Computed values

Experimentally, unstrained Cu3TeS3Cl (R3m) has a volume of 20.34 Å³/atom (293 K, diffraction). SevenNet-0 (machine-learned potential) gives Cu3TeS3Cl (R3m, No. 160) (-0.8% biaxial strain in the (0001) plane) an average volume per atom of 20 Å^3/atom.
DFT (PBE) gives KIn2CSb (P4mm) (+1.5% biaxial strain in the (001) plane) an average volume per atom of 30 Å^3/atom.
When Nb2O5 (C2/c) is measured, the volume is 11.91 Å³/atom (diffraction). r2SCAN meta-GGA predicts that Nb2O5 (P2/m, No. 10) has an average volume per atom of 14 Å^3/atom.
Measurements on YTaO4 (P2/c) find a volume of 12.22 Å³/atom (diffraction). DFT (PBE) predicts that YTaO4 (Pmn21, No. 31) has an average volume per atom of 22 Å^3/atom.